TiScN2 (space group P4/mmm, No. 123); PET-OMat-S (machine-learned potential); formation energy: -1.85 eV per atom
Fe3AuNi8 (space group Pmmm); SevenNet-l3i5 (machine-learned potential); formation energy: -0.03 eV per atom
SbBN2 (space group C2/m); r²SCAN (remark: doubtful: it includes the strain energy of another functional's geometry); formation energy: -0.03 eV per atom
Zn4CdAu2Fe (space group R-3m, No. 166); PET-OMat-S (machine-learned potential); formation energy: -0.03 eV per atom
Mn3Fe3Ga2 (space group C2/m); PET-OMat-S (machine-learned potential); formation energy: -0.07 eV per atom
TaHf3Se8, nanosheet; GGA-PBE; formation energy: -1.23 eV per atom
HfGeSiO6 (space group P2, No. 3); GGA-PBEsol (remark: doubtful: it includes the strain energy of another functional's geometry); formation energy: -2.53 eV per atom
wüstite (iron(II) oxide), initially I4/mmm; GGA-PBE; formation energy: -0.87 eV per atom [lab value: formation enthalpy = -272 kJ/mol (powder, tabulated thermochemical value)]
TiTaAl6 (space group C2/m); GGA-PBE (remark: doubtful: it includes the strain energy of another functional's geometry); formation energy: -0.36 eV per atom
scandium aluminate (space group R3, No. 146), R3 ordering, 50% unlike pairs; MACE-MPA-0 (machine-learned potential); formation energy: -3.35 eV per atom
AuSbTeSe (space group R3m, No. 160); r²SCAN; formation energy: -0.05 eV per atom
ordered In0.5Al1.5O3 (space group R3, No. 146); SevenNet-0 (machine-learned potential); formation energy: -2.62 eV per atom
Sn2Cr (space group Fddd, No. 70); GGA-PBEsol (remark: not the ground state; doubtful: it includes the strain energy of another functional's geometry); formation energy: 0.12 eV per atom
InGa3As3Sb (space group Pmm2); r²SCAN (remark: doubtful: it includes the strain energy of another functional's geometry); formation energy: -0.34 eV per atom
ordered Ta0.5Nb0.5W2 (space group F-43m, No. 216); LDA (remark: doubtful: it includes the strain energy of another functional's geometry); formation energy: 0.14 eV per atom
Zr4C3N (space group Pm-3m, No. 221); GGA-PBE (remark: doubtful: it includes the strain energy of another functional's geometry); formation energy: -1.17 eV per atom